Simulation summary

rhombohedral Al4C3, atoms: as cut / G0W0@r2SCAN / quasi-particle gap from single-shot GW 2.40 eV; vs experiment: band gap 2.3 eV (single crystal, optical absorption)
Ca6TiO8 [Fm-3m] / G0W0@r2SCAN / quasi-particle gap from single-shot GW 6.07 eV
CsBiCdTe3 [Cmcm, no. 63], atoms: as cut, against: water / G0W0@r2SCAN / quasi-particle gap from single-shot GW 1.51 eV
Ge2As2Te5 [P-3m1, no. 164] / G0W0@r2SCAN / quasi-particle gap from single-shot GW 0.42 eV
Cs2HoF5 [Pnma, no. 62] / G0W0@r2SCAN (remark: 4f levels left out) / quasi-particle gap from single-shot GW 10.64 eV
CaHgO2 [R-3m, no. 166] / G0W0@r2SCAN / quasi-particle gap from single-shot GW 4.44 eV
two-layer pseudowollastonite (CaSiO3) [C2/c] / G0W0@r2SCAN / quasi-particle gap from single-shot GW 7.97 eV
RaSr3Zr4O12 [I4mm, no. 107] / G0W0@r2SCAN / quasi-particle gap from single-shot GW 5.37 eV
alpha-GaGeTe / G0W0@r2SCAN / quasi-particle gap from single-shot GW 1.11 eV
Ti3SnO8 [Cmmm, no. 65] / G0W0@r2SCAN / quasi-particle gap from single-shot GW 3.46 eV
ZnAlPSe [R3m, no. 160] / G0W0@r2SCAN / quasi-particle gap from single-shot GW 3.29 eV
CaIrO3-type MgGeO3 / G0W0@r2SCAN / quasi-particle gap from single-shot GW 5.65 eV; vs experiment: MgGeO3 (Pbca): optical gap 5.68 eV (polycrystal, 295 K, diffuse reflectance)
CaInBr3 [Cmcm] / G0W0@r2SCAN / quasi-particle gap from single-shot GW 4.94 eV
ordered Cd0.25Zn0.75S [I-42m, no. 121], against: water / G0W0@r2SCAN / quasi-particle gap from single-shot GW 3.30 eV; vs experiment: Cd0.25Zn0.75S (alloy, P63mc): band gap 3.2 eV (film, optical absorption)
Mg2Cd3TeS4 [I-4m2, no. 119] / G0W0@r2SCAN / quasi-particle gap from single-shot GW 2.23 eV
Cd3Te2S [Cc, no. 9] / G0W0@r2SCAN / quasi-particle gap from single-shot GW 1.75 eV
K3Ca2SbO6 [C2/m] / G0W0@r2SCAN / quasi-particle gap from single-shot GW 5.46 eV